First-principles data

GGA-PBE gives Ge₄S₂SeTe (space group Pm) (+2% biaxial strain in the (001) plane, other dimensions held) a calculated direct band gap of 0.824 eV. HSE06@PBE gives a 2D sheet of HfSSe (-1% biaxial strain in its plane) a calculated direct band gap of 2.529 eV. GGA-PBEsol gives titanium(IV) oxide (space group P2₁/c) (on the lattice of HfO2) a calculated direct band gap of 2.577 eV. Experimentally, unstrained TiO2 (anatase, I41/amd) has a smallest direct gap of 3.98 eV (experiment quoted from earlier work). DFT-LDA predicts that a 2D sheet of AsSbSe₂Te has a calculated direct band gap of 0.849 eV. HSE06@PBE gives lithium bisulfide (space group Pmc2₁) a calculated direct band gap of 4.593 eV. HSE06@PBE gives tritin tetranitride (space group I4̄3d) a calculated direct band gap of 0.644 eV. When Sn3N4 (γ, spinel, Fd-3m) is measured, the band gap is 1.55 eV. LAK gives Pb₃ZrTi₂O₉ (space group P4mm) a calculated direct band gap of 3.027 eV. PBE0@PBE gives YLuSi₂O₇ (space group C2) (-1.5% biaxial strain in the (001) plane) a calculated direct band gap of 7.558 eV. GGA-PBEsol gives LaIn₂N₃ (space group P3̄m1) a calculated direct band gap of 0.940 eV. GW (G₀W₀@PBE) gives HfO2 (space group P42/nmc) a calculated direct band gap of 6.461 eV. Measurements on HfO2 (monoclinic, P21/c) find a smallest direct gap of 5.61 eV (powder, 300 K, diffuse reflectance). r²SCAN gives Zr₃Ni₃Sb₄ (space group I4̄3d) a calculated direct band gap of 0.768 eV. PBE0 gives HgZnSeTe (space group P3m1) a calculated direct band gap of 0.956 eV.